formula & symmetry & system & observed & theory & remark & result \\
\hline
NaNO$_{3}$ & R32 & - & NaNO3 (R-3c): volume = 12.50 Å³/atom (diffraction) & PET-MAD-S 1.6 (machine-learned potential) & - & volume 12.5 A^3/atom \\
Nb$_{5}$Mo$_{3}$ & P4/mmm & - & - & MACE-MPA-0 (machine-learned potential) & - & shear modulus (VRH average) 47.16 GPa; VRH Young's modulus 131.9 GPa; elastic modulus C$_{11}$ 391.2 GPa; elastic modulus C$_{12}$ 128.8 GPa; elastic modulus C$_{13}$ 131.0 GPa; elastic modulus C$_{33}$ 388.9 GPa \\
Ca$_{4}$Au$_{4}$BiSb$_{3}$ & P$\bar{4}$3m & - & - & hybrid DFT (HSE06) & without LO-TO splitting & highest optical phonon frequency at Γ 203 cm⁻¹ \\
Ag$_{2}$Fe$_{2}$SeTe$_{3}$ & C2 & - & - & DFT (r2SCAN) & not the ground state & minimum optical phonon frequency ω$_{min}$ at the Γ point (imaginary modes negative) 33.55 cm⁻¹ \\
Y$_{2}$SbO$_{2}$ & I4/mmm & - & - & DFT (r2SCAN) & without LO-TO splitting & highest optical phonon frequency at Γ 546 cm⁻¹ \\
Sn$_{2}$Pb$_{3}$Si$_{3}$ & Cmm2 & - & - & DFT (r2SCAN) & without LO-TO splitting & highest optical phonon frequency at Γ 368 cm⁻¹ \\
YScGe2O7 & C2 & - & - & DFT (r2SCAN) & - & hole effective mass (harmonic mean over directions) 1.890 m_0 \\
HfGeO4 & Cmmm & +1% biaxial strain in the (001) plane & - & MACE-MPA-0 (machine-learned potential) & - & strain energy 2.172 meV per atom; average in-plane normal stress (+ tensile, − compressive) 3.068 GPa \\
In$_{2}$Al$_{5}$P$_{3}$Sb$_{4}$ & R3m & - & - & DFT-LDA & - & volume 26.2 A^3/atom \\
NaBrF$_{2}$ & P6$_{3}$/mmc & -0.5% uniaxial strain parallel to [0001] & - & DFT (PBEsol) & without LO-TO splitting & highest optical phonon frequency at Γ 522 cm⁻¹ \\
tetragonal AgLiBeGeS4 & I-4 & - & - & CAM-B3LYP+SOC & - & volume 19.2 A^3/atom \\
SrCuO2 & P4/mmm & on the lattice of SrAgO2 & - & DFT (r2SCAN) & - & DOS within ~0.2 eV of E$_{F}$ 0.243 states/eV per atom; Fermi-surface average of v$_{F}$ 5.413 10⁵ m/s \\